Q: What does r2SCAN give for HgZn5Se6 [Pm]?
A: The computed band gap is 1.12 eV.

Task: estimate the GW (G0W0 from PBEsol) result for 2H-Si0.5Ge0.5.
Answer: computed band gap 0.89 eV
As measured, Si0.5Ge0.5 (alloy, amorphous) has an optical gap of 1.45 eV (film, hydrogenated a-Si,Ge:H, about 50 at.% Ge, glow discharge, Tauc plot).

Q: What does HSE06@PBE give for Cd5HgS3Se3 [Cm, no. 8] ((001) biaxial strain, ε = +2%)?
A: The computed band gap is 1.31 eV.

Q: What does HSE06@PBE give for CsRbZrCl6 [F-43m, no. 216] (+0.8% uniaxial strain parallel to [110])?
A: The computed band gap is 5.36 eV.

Q: What does PBEsol give for Fe6GaBi [P-6m2, no. 187] (nonmagnetic calculation)?
A: The computed band gap is 0.00 eV.

Task: estimate the PBEsol result for Fe2Pt2PdNi [Cm] (+3.6% uniaxial strain along [100]).
Answer: computed band gap 0.00 eV

Q: What does mBJ give for ordered Cd0.5Zn0.5S [F-43m, no. 216]?
A: The computed band gap is 2.91 eV.

Task: estimate the r2SCAN+rVV10+SOC result for ZnPbPSb [I212121, no. 24].
Answer: computed band gap 0.00 eV

Q: What does rev-vdW-DF2 give for GaScB2N4 [P3m1, no. 156] (keeping the GaAlB2N4 lattice)?
A: The computed band gap is 0.00 eV.

Task: estimate the r2SCAN result for ordered Sn0.75Si0.25O2 [C2/m, no. 12].
Answer: computed band gap 2.05 eV

Q: What does r2SCAN give for NaAlSi2O6 jadeite ((001) biaxial strain, ε = -1.5%)?
A: The computed band gap is 6.57 eV.

Q: What does HSE03 give for Sn2Bi2Te5 [Cm, no. 8]?
A: The computed band gap is 0.00 eV.

Task: estimate the PBEsol result for SnSi3O8 [Pmm2].
Answer: computed band gap 3.02 eV

Task: estimate the PBE+U result for Ba2ZrTiO6 [P4/mmm, no. 123] (at a pressure of 16 GPa).
Answer: computed band gap 2.57 eV
Experimentally, Ba2ZrTiO6 (alloy, Pm-3m) at ambient pressure has a band gap of 3.3 eV (diffuse reflectance).

Q: What does HSE06@PBE give for a sheet of SnGeBi4Te8 (+3.6% biaxial strain in its plane)?
A: The computed band gap is 0.79 eV.

Task: estimate the HSE06 result for Pb2TiRuO6 [I4/m, no. 87] (+0.8% uniaxial strain parallel to [001]).
Answer: computed band gap 0.00 eV

Task: estimate the HSE06 result for Y3Sc2BN6 [P2/m, no. 10].
Answer: computed band gap 1.33 eV

Q: What does vdW-DF-C09 give for HfMoS4 [P-6m2] (-0.5% biaxial strain in the (0001) plane)?
A: The computed band gap is 0.00 eV.

Q: What does HSE06@PBE give for LaLuAl2O6 [R32] (-1.2% biaxial strain in the (0001) plane)?
A: The computed band gap is 6.95 eV.

Task: estimate the PBEsol result for Zr3CN2 [P-3m1, no. 164] ((0001) biaxial strain, ε = +1%).
Answer: computed band gap 0.00 eV

Q: What does PBEsol+U give for Li2FeCl4 [Cmmm]?
A: The computed band gap is 3.30 eV.

Task: estimate the HSE06@PBE result for Zr2GeSiO8 [I-4, no. 82] (+1.6% [100] uniaxial strain, lateral dimensions fixed).
Answer: computed band gap 5.87 eV

Q: What does r2SCAN+D3(BJ) give for InAlAsSb [Pmm2, no. 25]?
A: The computed band gap is 0.62 eV.

Q: What does HSE06 give for ordered Sn0.125Si0.875 [Pmm2, no. 25]?
A: The computed band gap is 0.84 eV.